monoclinic HfO2 (P2_1/c, no. 14)
functional: r²SCAN+rVV10
volume: 11.4 A^3/atom
observed: volume 11.53 Å³/atom (diffraction)

WRuNi2 (P4/mmm)
functional: HSE06 hybrid DFT
heat of formation: 0.05 eV/atom

Li3Nb3Fe2OsSn3 (Imm2)
functional: LAK
volume: 15.4 A^3/atom

Cd5SSe2Te2 (I4mm, no. 107)
functional: r2SCAN meta-GGA
heat of formation: -0.53 eV/atom

MgAcSiBr (R-3m)
functional: rVV10
volume: 30.7 A^3/atom

InGaN2 (Cm)
functional: PET-OMAD-S (machine-learned potential)
longitudinal wave speed c_L in a polycrystal: 6.096 km/s
polycrystalline transverse sound velocity: 3.270 km/s
Debye temperature Θ_D from the average sound velocity: 458.1 K

Mg2LuAg (F-43m)
functional: HSE06 hybrid DFT
heat of formation: -0.14 eV/atom

SnPbSi (Imm2)
functional: OFR2
density of states within about 0.2 eV of the Fermi energy: 0.185 states/eV per atom

YRh4P3 (P4/mmm), on the lattice of CaRh4P3
functional: HSE06 hybrid DFT
computed bandgap: 0.00 eV

Zr4C2SSe (P-6m2)
functional: MACE-MPA-0 (machine-learned potential)
bulk modulus: 162 GPa

Cu2Ca2PAs (P-6m2, no. 187)
functional: MACE-MPA-0 (machine-learned potential)
heat of formation: -0.83 eV/atom

ZnMgSr (P4/nmm, no. 129)
functional: r2SCAN meta-GGA
phonon contribution to the basal-plane electrical resistivity at room temperature: 11.30 μΩ cm
ρ_ph(300 K) along c: 64.08 μΩ cm
dimensionless electron–phonon coupling λ_el-ph: 0.343
electron mean free path (EMFP) at room temperature: 9.087 nm

W3Nb2TaC3 (P3m1, no. 156)
functional: r2SCAN meta-GGA
volume: 13.2 A^3/atom

Al2ZnTe4 (P-42m, no. 111)
functional: DFT (PBEsol)
volume: 29.7 A^3/atom

GaAg3Ca (I4mm, no. 107), in the BaAg3Ga lattice
functional: r2SCAN meta-GGA
remark: without LO-TO splitting
highest-frequency Γ mode without LO–TO splitting: 159 cm^-1

AgMgRbTe2 (I-4m2, no. 119), uniaxial [001] strain of -0.5%
functional: r2SCAN meta-GGA
computed bandgap: 2.06 eV